DFT results

compound	space group	case	functional	remark	result	experimental value
MnFeAl4	P4/mmm	-	DFT (PBEsol)	-	bulk elastic modulus 153 GPa	-
monoclinic BaPt2GeBi	No. 11	(100) surface plane, 4.8 Å thick layer	HSE06 hybrid DFT	doubtful	near-Fermi-level density of states (DOS, window half-width ≈ 0.2 eV) 0.691 states/eV per atom	-
Ag3InSn2	Cmcm	(010) surface, 8.5 Å film	HSE06 hybrid DFT	doubtful: it includes the strain energy of another functional's geometry	surface energy σ 0.70 J/m^2	-
Ca2YAgSe4	P2/m	Br substituting for Se (next to 2 Ag, 3 Ca and 1 Y), 1 in 16	r2SCAN meta-GGA	doubtful: the moment doesn't fit the electron count, so bands are partly filled on this k-mesh	net μ_spin per cell 0.536 μ_B; maximum atom-resolved spin moment 0.055 μ_B	-
Sr2Ir2GaSi	P4mm	neutral Ir-on-Ga antisite, 24-atom cell, from the pure elements	DFT (PBEsol)	-	formation energy E_f 1.94 eV	-
triclinic CsLiCdO2	No. 2	(010) surface plane, 5.6 Å thick layer	SCAN+rVV10	doubtful: it includes the strain energy of another functional's geometry	surface energy σ 0.67 J/m^2	-
LiCaCoH6	F-43m	-	MACE-MPA-0+D3(BJ) (machine-learned potential)	-	Voigt–Reuss–Hill shear modulus 33.69 GPa; Hill-averaged Young's modulus 83.44 GPa; C11 100.8 GPa; C12 29.29 GPa; C44 32.39 GPa; polycrystalline Poisson's ratio ν (Hill average) 0.238	-
tetragonal HgFeC4N4S4	No. 82	boron-for-carbon substitution, B doping level: 25%	HLE17	-	net μ_spin per cell 4.996 μ_B; maximum atom-resolved spin moment 3.784 μ_B	-
CoCu	R-3m	-	r2SCAN meta-GGA	-	near-Fermi-level density of states (DOS, window half-width ≈ 0.2 eV) 0.469 states/eV per atom; mean magnitude of the group velocity on the Fermi surface 5.763 10⁵ m/s; spin polarization P close to the Fermi level -43.02 %; maximum atom-resolved spin moment 1.876 μ_B	-
monoclinic SnGe5	No. 11	(001) surface plane, 10.1 Å slab, dangling bonds saturated with H	MS0	doubtful: it includes the strain energy of another functional's geometry	excess energy per unit surface area vs. the bulk and free H2 molecules 0.168 J/m^2	-
orthorhombic Sc3Al2As3Se3	No. 25	-	WC	-	hole conductivity effective mass (directional harmonic mean) 1.211 m0	-
tetragonal Rh2Pt3	No. 139	(110) surface plane, 5.8 Å thick layer	HSE06 hybrid DFT	-	calculated band gap 0.00 eV	-
cubic BAs	F-43m	-	r2SCAN meta-GGA	-	V/N 13.7 A^3/atom	volume = 13.63 Å³/atom (diffraction)
Ru2CoCu	P-6m2	(11-20) surface, 6.5 Å film	HSEsol	doubtful: it includes the strain energy of another functional's geometry	surface energy σ 2.18 J/m^2	-
cubic Ti4MnSe8	No. 216	-	PET-OMat-S (machine-learned potential)	-	bulk elastic modulus 47 GPa	-
hexagonal Mg3Pd2Ag3	No. 189	neutral hydrogen in an interstitial position, 24 atoms per supercell	DFT-LDA	-	near-Fermi-level density of states (DOS, window half-width ≈ 0.4 eV) 0.318 states/eV per atom	-
hexagonal Ca2PtGe3	No. 191	silicon-for-germanium substitution, site fraction 1/12	r2SCAN meta-GGA	-	substitution energy E_sub -0.07 eV	-
rhombohedral Ga6Ge5	No. 167	neutral antisite germanium on the gallium sublattice, supercell size: 44 atoms, chemical potential limit: Ga-rich	HSE06 hybrid DFT	doubtful: it includes the strain energy of another functional's geometry	formation energy E_f 0.74 eV	-
CoS2O6F2	P-3	sheet, 1 layer	SOGGA	doubtful: it includes the strain energy of another functional's geometry	formation energy from the elements -1.43 eV/atom	-
AgAuCu4Ga2Te8	Imm2	-	HISS	-	near-Fermi-level density of states (DOS, window half-width ≈ 0.4 eV) 0.347 states/eV per atom; mixing enthalpy with respect to Amm2 AuCu2GaTe4 and Amm2 AgCu2GaTe4 -0.754 meV/atom	-
hexagonal BaRh2In9	No. 191	silver-for-rhodium substitution, site fraction 1/4	r2SCAN+SOC	-	substitution energy E_sub 2.24 eV	-
tetragonal MgV2Pd9	No. 123	neutral antisite palladium on the vanadium sublattice, 48 atoms per supercell	DFT (PBEsol)	-	near-Fermi-level density of states (DOS, window half-width ≈ 0.4 eV) 0.881 states/eV per atom; maximum atom-resolved spin moment 0.000 μ_B	-
tetragonal SrSiAs2	No. 122	(110) surface plane, 7.5 Å thick layer	DFT (PBEsol)	-	surface energy σ 0.59 J/m^2	-
tetragonal MnNiCu2	No. 119	(100) surface plane, 3.6 Å thick layer	HSE06 hybrid DFT	doubtful	spin polarization P close to the Fermi level -6.96 %	-
Au3Cu5Sn8	P3m1	-	r2SCAN+D3(BJ)-ATM	-	near-Fermi-level density of states (DOS, window half-width ≈ 0.4 eV) 0.326 states/eV per atom	-
La2Pd4Zn3Hg	C222	-	r2SCAN meta-GGA	-	formation energy from the elements -0.63 eV/atom	-
delafossite LaCuO2	-	chromium-for-copper substitution, site fraction 1/8	DFT (PBEsol)	-	net μ_spin per cell 5 μ_B	-
tetragonal Ta3W2Fe	No. 123	-	DFT (PBEsol)	-	near-Fermi-level density of states (DOS, window half-width ≈ 0.4 eV) 0.667 states/eV per atom; spin polarization P close to the Fermi level 16.43 %; maximum atom-resolved spin moment 0.904 μ_B	-
Ag5Cu2	C2/m	-	r2SCAN meta-GGA	-	near-Fermi-level density of states (DOS, window half-width ≈ 0.2 eV) 0.256 states/eV per atom	-
tetragonal KCaAs	No. 129	(100) surface plane, 5.1 Å thick layer	HSE06 hybrid DFT	-	calculated band gap 1.18 eV	-
Ba2Au4AgZn3	C222	-	HSE06 hybrid DFT	-	near-Fermi-level density of states (DOS, window half-width ≈ 0.4 eV) 0.351 states/eV per atom	-
cubic Hf4Ru7Si6	No. 229	neutral ruthenium vacancy (6-fold site), 34-atom cell, chemical potentials of the pure elements	optB86b-vdW	doubtful: it includes the strain energy of another functional's geometry	formation energy E_f 4.30 eV	-